Al₄P₂AsSb [#160] / MACE-MPA-0 (machine-learned potential) / bulk modulus B 79 GPa
Fe₃Ni₂ [#12], -2.4% biaxial strain in the (100) plane / CHGNet 0.3.0 (machine-learned potential) (remark: doubtful: this method may have relaxed the cell to another structure than the given one) / strain energy Es 6.568 meV/atom / half-trace of the in-plane stress tensor (compression negative) -3.101 GPa
ZrTi2VC4 [Pmmm], -2.4% biaxial strain in the (001) plane / GGA-PBE / d_max from Ti to its first coordination shell 2.224 Å / out-of-plane strain normal to (001) 1.377 %
BaIn2 [P4/nmm] / RPBE (remark: doubtful) / shear modulus (VRH average) 14.82 GPa / Young's modulus (Voigt–Reuss–Hill average) 37.43 GPa / elastic stiffness c11 48.51 GPa / elastic stiffness c12 16.79 GPa / elastic stiffness c13 15.33 GPa / elastic stiffness c33 45.26 GPa
Ge₄SSe₂Te [#6], -2.25% uniaxial strain along [010] / rev-vdW-DF2 / d_max from S to its first coordination shell 2.501 Å / average Poisson strain 1.025 %
magnesium tin nitride [#160] / HSE03 / computed bandgap 0.66 eV [expt.: MgSnN2 (alloy, Fm-3m): band gap = 2.3 eV]
hexagonal vanadium disilicide, +3% biaxial strain in the (0001) plane / r²SCAN / electronic DOS in a window of about ±0.2 eV centered on the Fermi energy 0.510 states/eV per atom
AuP2SbSe6 [C2] / LDA (remark: doubtful) / hole conductivity effective mass (directional harmonic mean) 0.537 m_0
R8 germanium [#148] / GGA-PBE / density 5.587 g cm⁻³ / mean NN distance 2.509 Å / cell parameter a 10.01 Å / unit cell dimension c 5.965 Å / closest interatomic contact involving germanium 2.504 Å [expt.: Ge (diamond cubic, Fd-3m): density = 5.35 g/cm³ (given as specific gravity)]
Ag2As2S3Te3 [Cm] / MACE-MPA-0 (machine-learned potential) (remark: without LO-TO splitting) / top zone-centre optical mode 336 cm-1
ordered Ge₀.₂₅Si₀.₇₅ [#156], -0.8% uniaxial strain along [0001] / GGA-PBEsol / strain energy Es 0.819 meV/atom / axial stress under uniaxial loading (tensile positive) -1.542 GPa
CoPbH₃ [#63] / LDA / electronic DOS in a window of about ±0.2 eV centered on the Fermi energy 0.380 states/eV per atom
YbSi [Cmcm], +1.6% uniaxial strain along [100], other dimensions held / MACE-MPA-0 (machine-learned potential) / strain energy Es 1.665 meV/atom / axial stress under uniaxial loading (tensile positive) 1.452 GPa
delta-niobium(III) nitride / GGA-PBE / formation energy -0.99 eV per atom [expt.: NbN (hexagonal): formation enthalpy = -55.9 kcal/mol (298 K)]
AuCu [#59] / EAM (force field) (remark: doubtful: it relaxed to a cell whose proportions differ from the given one's by over 8%) / V/N 14.6 Å^3/atom [expt.: AuCu (P4/mmm): volume = 14.39 Å³/atom (diffraction)]
SnGeSb2S5 [R3m] / rev-vdW-DF2 / electronic DOS in a window of about ±0.2 eV centered on the Fermi energy 0.116 states/eV per atom